First-principles data

Q: What does SevenNet-0 (machine-learned potential) give for Al2BiLuO6 [No. 146] (+2.4% biaxial strain in the (0001) plane)?
A: The strain-induced change in total energy is 15.06 meV atom⁻¹ and the ⟨σ_∥⟩ (tension positive) is 9.161 GPa.

Task: estimate the PET-MAD-S 1.6 (machine-learned potential) result for C4PdPtRb4 [No. 164] (+3% biaxial strain in the (0001) plane).
Answer: lowest ω_opt(Γ) (< 0 if imaginary) 34.14 1/cm

Task: estimate the GGA-PBEsol result for ordered Ga0.5Al0.5P [No. 31] (remark: without LO-TO splitting).
Answer: highest phonon wavenumber at q = 0 (without LO–TO splitting) 442 1/cm

Measurements on Ru (P63/mmc) at ambient pressure find a shear modulus of 172 GPa and a C11 of 576.3 GPa. Measurements on Ru (hcp, P63/mmc) at ambient pressure find a Young's modulus of 414 GPa (293 K, static), a C12 of 187.8 GPa (single crystal, 298 K, adiabatic) and a C13 of 168.2 GPa (single crystal, 298 K).
Q: What does GGA-PBE give for ruthenium (at 4 GPa)?
A: The electronic DOS in a window of about ±0.2 eV centered on the Fermi energy is 0.828 states/eV per atom, the Hill shear modulus is 208.2 GPa, the polycrystalline Young's modulus (Hill) is 517.9 GPa, the elastic stiffness coefficient c11 is 606.3 GPa, the elastic stiffness coefficient c12 is 195.8 GPa and the elastic stiffness coefficient c13 is 186.8 GPa.

Q: What does r²SCAN give for W3Ru [P2/m] (+3.6% shear strain between [010] and [100])?
A: The electronic DOS in a window of about ±0.2 eV centered on the Fermi energy is 0.806 states/eV per atom, the Fermi-surface average of v_F is 4.721 10⁵ m/s, the strain-induced change in total energy is 7.652 meV atom⁻¹ and the stress in shear is 4.461 GPa.

Task: estimate the GGA-PBEsol result for BiKO6Sn2 [No. 123].
Answer: effective mass of electrons 0.35 m₀

Task: estimate the Stillinger-Weber (force field) result for ordered Cd0.6Hg0.4S0.6Se0.4 [No. 160] (-0.5% biaxial strain in the (0001) plane).
Answer: lowest ω_opt(Γ) (< 0 if imaginary) 35.32 1/cm

Task: estimate the GGA-PBEsol result for Ni2TeO [P4/mmm] (remark: not the ground state).
Answer: electronic DOS in a window of about ±0.2 eV centered on the Fermi energy 0.876 states/eV per atom, Fermi-surface average of v_F 4.282 10⁵ m/s, spin polarisation of the electronic states near the Fermi level -15.39 % and largest local spin magnetic moment μ_spin 0.696 μ_B

Task: estimate the LDA result for ordered In0.75Ga0.25P0.5As0.5 [No. 25] (remark: without LO-TO splitting).
Answer: highest phonon wavenumber at q = 0 (without LO–TO splitting) 335 1/cm

Q: What does GLLB-SC give for cadmium chloride [No. 166] (+3% biaxial strain in the (0001) plane) (remark: doubtful)?
A: The reciprocal of the direction-averaged inverse hole effective mass is 1.585 m₀.

Q: What does MEAM (force field) give for Mn2Ni [No. 139] (remark: not the ground state)?
A: The Hill shear modulus is 51.24 GPa, the polycrystalline Young's modulus (Hill) is 137.9 GPa, the elastic stiffness coefficient c11 is 235.7 GPa, the elastic stiffness coefficient c12 is 82.26 GPa, the elastic stiffness coefficient c13 is 125.5 GPa and the elastic stiffness coefficient c33 is 197.3 GPa.

In the lab, unstrained InP (zinc blende, F-43m) shows a highest zone-centre phonon of 305 cm⁻¹ (single crystal, 300 K, Raman scattering).
Task: estimate the GGA-PBE result for WZ indium phosphide (+4.5% shear strain between [11-20] and [1-100]) (remark: without LO-TO splitting).
Answer: highest phonon wavenumber at q = 0 (without LO–TO splitting) 314 1/cm

Q: What does SevenNet-l3i5 (machine-learned potential) give for Br3Cs2H3Pb2 [No. 25] (remark: doubtful: it relaxed to a cell whose proportions differ from the given one's by over 8%; without LO-TO splitting)?
A: The highest phonon wavenumber at q = 0 (without LO–TO splitting) is 769 1/cm.

Q: What does rSCAN give for ordered Sc0.5Ga0.5N [No. 156]?
A: The reciprocal of the direction-averaged inverse hole effective mass is 2.485 m₀.

Task: estimate the optB88-vdW result for ordered SnS0.5Se1.5 [No. 10].
Answer: calculated energy band gap 0.50 eV

Task: estimate the HSE06 result for a sheet of Mo2NbReS8 (+2% biaxial strain in its plane).
Answer: calculated energy band gap 1.33 eV

Q: What does GGA-PBE give for Al2As2GaP [No. 8]?
A: The cell volume per atom is 22.6 Å3/atom.

As measured, LiTaO3 (R3c) has a smallest direct gap of 4.9 eV (298 K).
Q: What does HSE06 give for lithium tantalate [No. 167]?
A: The calculated lowest direct bandgap is 4.806 eV.

Task: estimate the rigid-ion Morse (force field) result for tausonite (strontium titanate) (+3% uniaxial strain along [001]).
Answer: strain-induced change in total energy 5.264 meV atom⁻¹ and uniaxial stress (tension positive) 4.513 GPa

Task: estimate the r²SCAN result for titanium orthosilicate [No. 4].
Answer: crystal density 1.888 g/cc, mean nearest-neighbor separation 1.649 Å, unit-cell parameter a 5.588 Å, length of lattice vector b 9.105 Å, c-axis length 5.588 Å and ∠(a, c) of the conventional cell 120.0 °

Experimentally, Ni3Al (Pm-3m) has an ordered moment of 0.075 μB (cubic Cu3Au type (L1_2), for Ni, magnetisation).
Q: What does PW91 give for gamma′-trinickel aluminide [No. 221]?
A: The electronic DOS in a window of about ±0.2 eV centered on the Fermi energy is 0.831 states/eV per atom, the Fermi-surface average of v_F is 2.492 10⁵ m/s, the spin polarisation of the electronic states near the Fermi level is -47.39 % and the largest local spin magnetic moment μ_spin is 0.258 μ_B.

Task: estimate the GGA-PBEsol result for HfZrN2 [P4/mmm] (at 3 GPa) (remark: without LO-TO splitting).
Answer: highest phonon wavenumber at q = 0 (without LO–TO splitting) 536 1/cm

Task: estimate the GGA-PBEsol result for CuIr2 [No. 140] (+2% biaxial strain in the (001) plane, other dimensions held).
Answer: mean nearest-neighbor separation 2.409 Å, distance from iridium to the closest atom in its first coordination shell 2.534 Å and maximum distance from Ir to its first-shell neighbors 2.860 Å

Measurements on unstrained NaSb (P21/c) find a band gap of 0.82 eV.
Task: estimate the GGA-PBE result for NaSb [No. 14] (+3% uniaxial strain along [100]).
Answer: calculated lowest direct bandgap 0.537 eV

Q: What does PBE+D3(BJ) give for AuGaSeTe [No. 187]?
A: The electronic DOS in a window of about ±0.2 eV centered on the Fermi energy is 0.395 states/eV per atom.

Q: What does vdW-DF-C09 give for ClN2VZr [No. 22]?
A: The calculated energy band gap is 0.00 eV.

Experiment gives unstrained Ca2NH (Fd-3m) a volume of 16.28 Å³/atom (293 K, diffraction).
Task: estimate the GGA-PBEsol result for calcium nitride hydride [No. 164] (-1% uniaxial strain along [0001]).
Answer: cell volume per atom 15.6 Å3/atom

Task: estimate the GGA-PBE result for ordered Hf0.5Zr0.25Ti0.25O2 [No. 111] (-4.5% biaxial strain in the (001) plane).
Answer: cell volume per atom 10.4 Å3/atom

Task: estimate the SevenNet-0 (machine-learned potential) result for CsTlPb2F6 [R3] (-0.5% biaxial strain in the (0001) plane).
Answer: cell volume per atom 22.5 Å3/atom

Q: What does LDA give for Ba2O6RuTi [No. 123] (on the lattice of Sr2TiRuO6)?
A: The mean nearest-neighbor separation is 2.073 Å and the average distance from the Ba site to its 12 nearest neighbors is 2.724 Å.

Q: What does PET-OMAD-S (machine-learned potential) give for ordered CsGe0.5Sn0.5Cl3 [No. 123]?
A: The formation enthalpy is -1.43 eV per atom.

Q: What does GGA-PBE give for ordered In0.75Ga0.25Te0.5Se0.5 [No. 22] (-0.75% biaxial strain in the (010) plane)?
A: The maximum distance from In to its first-shell neighbors is 3.524 Å and the lattice strain Δd/d_0 of the (010) planes is 0.496 %.